1. orthorhombic W2CuPd3 (Pmm2), in the unit cell of W2PtPd3: HSE06 computed energy gap 0.00 eV
2. orthorhombic BSeCl (Amm2), [010] axis strained uniaxially by +1%: HISS computed energy gap 3.36 eV
3. rhombohedral Pb6CdSTe6 (R3m), -1.5% (0001) biaxial strain: HSE06 computed energy gap 0.79 eV
4. rhombohedral Sb2Se2Te (R3m), [1-100] axis strained uniaxially by +2.4%: LC-ωPBE computed energy gap 4.33 eV
5. tetragonal BaHgF4 (P4/mmm): BLYP computed energy gap 2.45 eV
6. spinel germanium nitride, pressure: 5 GPa: B1WC computed energy gap 3.43 eV
7. delafossite PdCoO2, +1.6% (10-10) biaxial strain, out-of-plane dimension fixed: HSE06 computed energy gap 0.00 eV; vs measured: unstrained PdCoO2 (R-3m): band gap = 0 eV (a metal, no gap)
8. triclinic InGa2AsNSb (P1): PBEsol (remark: doubtful: it relaxed to a cell whose proportions differ from the given one's by over 8%) computed energy gap 0.00 eV
9. Mg4RhAg (P4/mmm): HSE12s computed energy gap 0.00 eV
10. orthorhombic W3V (Cmcm), in the unit cell of Nb3V: r²SCAN computed energy gap 0.00 eV
11. Cd3ZnSe4 (R3m), at 2 GPa: HSE06 computed energy gap 1.64 eV
12. tetragonal CsMg4As3 (P4/mmm): mBJ computed energy gap 1.90 eV
13. orthorhombic GaScIn2N4 (Cmmm): HSE06 computed energy gap 1.99 eV
14. orthorhombic ZrVCu (Imma): PBEsol computed energy gap 0.00 eV
15. rhombohedral Ti2GaN (R-3m), pressure: 20 GPa: rev-vdW-DF2 computed energy gap 0.00 eV
16. orthorhombic ordered BeTe0.75Se0.25 (Amm2), +1% (010) biaxial strain: HISS computed energy gap 2.74 eV